Calculated properties

1. InTe (indium(II) telluride), iodine atom occupying a tellurium lattice site (I_Te) in a sheet, 25% I: LDA (remark: doubtful) WF 4.45 eV
2. (11-20)-oriented CoFeMn surface (P3m1), 4.8 Å film: LDA (remark: doubtful) WF 4.85 eV
3. BaPbSSe (R3m): SevenNet-0 (machine-learned potential) (remark: without LO-TO splitting) highest-frequency Γ mode without LO–TO splitting 189 cm⁻¹
4. CuPt-ordered In0.5Ga0.5Sb: MACE-MPA-0+D3(BJ) (machine-learned potential) atomic volume 31.7 Å^3/atom
5. antifluorite disodium selenide (Fm-3m): LDA (remark: doubtful) harmonic mean of the directional hole effective masses 0.696 m₀
6. Ge3Si3N8 (Pm): PBE atomic volume 11.6 Å^3/atom
7. (110)-oriented cubic elpasolite CrF6KRb2 surface, 6.3 Å film: PW91 net magnetic moment μ 0.30 μ_B/atom
8. (11-20)-oriented Al3As4Ga2Sb surface (R3m), 8.1 Å film: PBEsol average nearest-neighbor distance 2.457 Å, extent of the slab's atomic coordinates along the surface normal 7.252 Å, shortest interatomic distance d_min 2.424 Å
9. CoC2N2S2 (C2/m): PBE max. atomic spin moment m_s 0.815 μB; vs measured: ordered moment 3.02 μB (for Co, at 1.5 K, by neutron diffraction, on a powder)
10. MoS3Se3W2 (Cm), two-dimensional crystal, 1 layer: rev-vdW-DF2 (remark: doubtful) ionization energy 5.71 eV
11. As2Ru2Sr (I4/mmm): PBEsol unit-cell parameter a 4.170 Å, c 10.99 Å, calculated density 7.638 g cm⁻³, average nearest-neighbor distance 2.596 Å, shortest interatomic distance d_min 2.414 Å; vs measured: a = 4.171, c = 11.184 Å (ThCr2Si2-type tetragonal, powder XRD)
12. (010)-oriented BaO2Sn surface (P21/c), 5.5 Å film: PBEsol theoretical E_gap 2.55 eV
13. CrB2, (11-20) film, about 7 Å thick, with V for the outermost Cr: PBEsol theoretical E_gap 0.00 eV
14. SnSi3 (Pmn21), neutral Sn vacancy, 32-atom cell, Sn-rich: MACE-MPA-0 (machine-learned potential) formation energy E_f 2.16 eV
15. Ag3Co (Pm-3m): PBE (remark: not the ground state) theoretical E_gap 0.00 eV
16. ordered Sn0.5Si0.5O2 (Cmmm), neutral tin on the silicon site (Sn_Si), 24-atom cell: r2SCAN theoretical largest E_g near the Fermi energy 3.092 eV, theoretical electronic gap between occupied and empty levels 3.092 eV